Simulation summary

When L21 SnTiNi2 is calculated with r2SCAN, the energy of formation is -0.4 eV/atom. As measured, SnTiNi2 (Fm-3m) has a formation enthalpy of -187 kJ/mol, or -0.485 eV/atom (298 K, direct reaction calorimetry).

When Ga2TlKS4 (#15) is calculated with r2SCAN+rVV10, the energy of formation is -1.0 eV/atom.

We ran r2SCAN on Mo3SiB2 (I-4m2) (no spin) and found that its energy of formation is -0.5 eV/atom.

When SnGa2Rh3 (#123) is calculated with r2SCAN, the energy of formation is -0.6 eV/atom.

When Al3NbO12P2 (#20) is calculated with r2SCAN, the energy of formation is -2.9 eV/atom.

When PbB2O4 (#161) is calculated with r2SCAN, the energy of formation is -2.2 eV/atom. In experiments on PbB2O4 (phase not stated), the formation enthalpy is -372 kcal/mol (298 K).

We ran r2SCAN+rVV10 on La5Cu3Ga2Si3BrF (R3m) and found that its energy of formation is -1.2 eV/atom.

When AlRuLa (#62) is calculated with r2SCAN, the energy of formation is -0.5 eV/atom.

When Cd2HgK2Te4 (#72) is calculated with r2SCAN, the energy of formation is -0.7 eV/atom.

We ran r2SCAN on Zr4GaSe4S4 (#216) and found that its energy of formation is -1.5 eV/atom.

When PtK2O2 (#139) is calculated with r2SCAN+rVV10, the energy of formation is -1.2 eV/atom.

When Hf3Y2N6 (#12) is calculated with HSE06, the energy of formation is -1.7 eV/atom.